When 4H-SiC (-2.4% uniaxial strain along [0001], other dimensions held) is calculated with GW (G0W0@PBEsol), the calculated bandgap energy is 2.98 eV. In experiments on unstrained SiC (4H polytype, P63mc), the band gap is 3.26 eV. We ran PET-OMAD-S (machine-learned potential) on BiSbSe<sub>3</sub> (space group Cc) (remark: doubtful: it relaxed to a cell whose proportions differ from the given one's by over 8%) and found that its lowest q = 0 optical phonon frequency ν<sub>opt</sub> (minus sign if imaginary) is 35.97 cm⁻¹.